Computed values

According to PET-OMat (a learned potential that was trained on PBE), at its own relaxed structure and not DFT's, cubic Laves phase GdPt₂ has an enthalpy of formation of -1.11 eV per atom. In the lab, it shows a formation enthalpy of -299.9 kJ/mol, or -1.036 eV/atom (powder, direct synthesis calorimetry).

According to B3LYP, Ba₂InSbSe₅ (Cmc2₁) has a theoretical electronic band gap of 1.86 eV. Measurements on it find a band gap of 1.92 eV (powder).